Simulation summary

When PdSnS in Pca21 is calculated with r2SCAN + SOC (remark: The undoped crystal's own electrons and holes change the coefficient by 10 μV/K or more up to 10¹⁹ per cm³ at 300 K, up to 10²⁰ at 600 K and up to 10²⁰ at 900 K, and the second set's often at heavier doping and lower temperature too. Those values, of which some even have their sign reversed, hang on the gap, and on giving electrons and holes the same relaxation time. r2SCAN usually makes a gap too narrow. HSE06 gives these bands a gap of 0.33 eV), the undoped electrical conductivity over relaxation time at room temperature is 0.13 ×10¹⁸ per Ω m s, the undoped electrical conductivity over relaxation time at 600 K is 2.0 ×10¹⁸ per Ω m s and the undoped electrical conductivity over relaxation time at 900 K is 6.3 ×10¹⁸ per Ω m s.

We ran DFT (r2SCAN) on Na2PdF4 in P21/c and found that its static dielectric constant ε_0 is 5.3.

We ran DFT (r2SCAN) on KNaGeO3 in Pna21 (remark: signs depend on the cell's orientation) and found that its piezoelectric strain constant d15 is -6.9 pC/N, its piezoelectric strain constant d24 is 2.8 pC/N, its piezoelectric strain constant d31 is 1.4 pC/N, its piezoelectric strain constant d32 is 7.0 pC/N and its piezoelectric strain constant d33 is -17.3 pC/N.

We ran DFT (r2SCAN) on wurtzite-derived Zn3WN4 (at 600 K) and found that its frequency at 50% cumulative lattice thermal conductivity is 63 cm⁻¹ and its frequency at 90% cumulative lattice thermal conductivity is 151 cm⁻¹.

We ran DFT (r2SCAN) on Ag2InBSe4 in I-4 and found that its maximum polar-mode LO frequency ω_LO is 543 cm⁻¹.

We ran PBEsol + SOC on ScOsGe in P-62m and found that its plasma energy ħω_p along a is 0.97 eV and its Drude plasma energy ħω_p in the c direction is 4.0 eV.

When TlPuVO6 in C2 is calculated with DFT (r2SCAN) (remark: without LO-TO splitting), the highest phonon wavenumber at q = 0 (without LO–TO splitting) is 903 cm⁻¹.

When AgInTeSe in I212121 is calculated with r2SCAN+rVV10 and r2SCAN, the maximum longitudinal piezoelectric modulus e is 0.19 C/m2, the largest longitudinal piezoelectric modulus d is 5.3 pC/N, the maximum shear piezoelectric response d_shear is 11.8 pC/N, the magnitude of d_h is 0.0 pC/N, the maximum longitudinal piezoelectric voltage coefficient is 49.9 mV m/N and the maximum thickness-mode electromechanical coupling coefficient k_t² is 0.5 %.

We ran DFT (r2SCAN) on Zr2CuGe4 in Cmcm and found that its rms displacement u_rms of Ge along [100] at T = 298 K is 0.070 Å, its u_rms(Ge) along b at 298 K is 0.081 Å and its rms displacement of Ge along c at 298 K is 0.069 Å.

When CeSiO4 in I41/amd is calculated with DFT (r2SCAN), the F_vib including zero-point energy at 50 K is 78 meV/atom, the F_vib including zero-point energy at 100 K is 77 meV/atom, the F_vib including zero-point energy at 200 K is 69 meV/atom, the F_vib including zero-point energy at 298 K is 55 meV/atom, the F_vib including zero-point energy at 600 K is -24 meV/atom and the F_vib including zero-point energy at 1000 K is -182 meV/atom.

When Ca2CuZn2As3 in P63/mmc (at 300 K) is calculated with DFT (r2SCAN), the median group velocity of heat-carrying phonons along the direction of lowest thermal conductivity is 2.0 km s⁻¹ and the median relaxation time τ of the heat carriers in the most thermally resistive direction is 24 ps.

We ran DFT (r2SCAN) on SiC in P3m1 (remark: without LO-TO splitting) and found that its highest phonon wavenumber at q = 0 (without LO–TO splitting) is 944 cm⁻¹. As measured, SiC (3-layer polytype, F-43m) has a highest zone-centre phonon of 795 cm⁻¹ (Raman).

When C8H14O12Sr2 in P21/c is calculated with r2SCAN+rVV10, the rms displacement u_rms of Sr along [100] at T = 298 K is 0.100 Å, the u_rms(Sr) along b at 298 K is 0.104 Å, the rms displacement of Sr along c at 298 K is 0.093 Å, the rms displacement u_rms of H along [100] at T = 298 K is 0.180 Å, the u_rms(H) along b at 298 K is 0.201 Å and the rms displacement of H along c at 298 K is 0.186 Å.

We ran r2SCAN + SOC on electrons as charge carriers in 3R-CaGe2 in R-3m (remark: The undoped crystal's own electrons and holes change the coefficient by 10 μV/K or more up to 10²¹ per cm³ at 300 K, up to 10²¹ at 600 K and up to 10²¹ at 900 K, and the second set's often at heavier doping and lower temperature too. Those values hang on the overlap, and on giving electrons and holes the same relaxation time. r2SCAN can close a real gap) and found that its Seebeck coefficient (1e+18 cm⁻³ doping, 600 K) is -41 uV/K, its Seebeck coefficient (1e+19 cm⁻³ doping, 600 K) is -41 uV/K, its Seebeck coefficient (1e+20 cm⁻³ doping, 600 K) is -43 uV/K and its Seebeck coefficient (1e+21 cm⁻³ doping, 600 K) is -47 uV/K.

We ran DFT (r2SCAN) on Cd2Si2As3P in C2 and found that its maximum polar-mode LO frequency ω_LO is 467 cm⁻¹.

We ran DFT (r2SCAN) on NdNiGa in Pnma and found that its ρ (I ∥ a) at room temperature is 84 micro-ohm cm, its 300 K resistivity in the b direction is 82 micro-ohm cm and its c-axis resistivity at room temperature is 83 micro-ohm cm.